According to LDA, RbMgAsBrCl5 in P1 has an atomic volume of 29 Å³/atom.
According to GGA-PBEsol, wolframite-type MgMoO4 in P2/c has a computed bandgap energy of 2.6 eV. In the lab, MgMoO4 (C2/m) shows an optical gap of 4.97 eV (the energy at which the edge's Urbach tails converge, from 100 to 500 K, by optical absorption, on a single crystal).
At the GGA-PBEsol level, AgAlSTe in I212121 shows an atomic volume of 25 Å³/atom.
At the PET-OMat-S (machine-learned potential) level, Ta5Mo in Cmmm shows an atomic volume of 18 Å³/atom.
At the MACE-MPA-0 (machine-learned potential) level, A15 trivanadium silicide shows a lowest Γ-point phonon frequency excluding acoustic modes (imaginary reported as negative) of 125.0 1/cm.
According to MACE-MPA-0 (machine-learned potential), Nb8Cu2AlIn in P422 has a polycrystalline transverse sound velocity of 2.054 km s⁻¹ and a Debye temperature from elastic constants of 266.5 K.
According to GGA-PBEsol, ScGa3Al2N6 in P-4m2 has a direction-averaged n(0) of 2.391 and a birefringence Δn (n_e − n_o) of 0.004.
According to GGA-PBEsol, Rh4Sn3Pb5 in P-43m has a bulk modulus B of 96 GPa.
At the SOGGA level, CaLaAuCu in F-43m shows a DOS near E_F (about ±0.2 eV) of 0.673 states/eV per atom, an average v_F of 4.695 10⁵ m/s, a Voigt–Reuss–Hill shear modulus of 25.16 GPa, a polycrystalline Young's modulus (Hill) of 66.68 GPa, a c11 of 91.57 GPa and a c12 of 49.61 GPa.
At the MACE-MPA-0 (machine-learned potential) level, ScAlSi2O7 in C2 (remark: without LO-TO splitting) shows a maximum zone-center phonon frequency (no LO-TO splitting) of 1053 1/cm.
According to GGA-PBEsol, MgCdZnWO6 in R3 has a computed bandgap energy of 2.7 eV.
According to r²SCAN, NbRh in P4/mmm (+1.6% (100) biaxial strain, out-of-plane dimension fixed) has an average nearest-neighbor distance ⟨d_NN⟩ of 2.820 Å, a shortest bond length from Rh to its first coordination sphere of 2.820 Å and a maximum first-shell bond length around rhodium of 2.895 Å.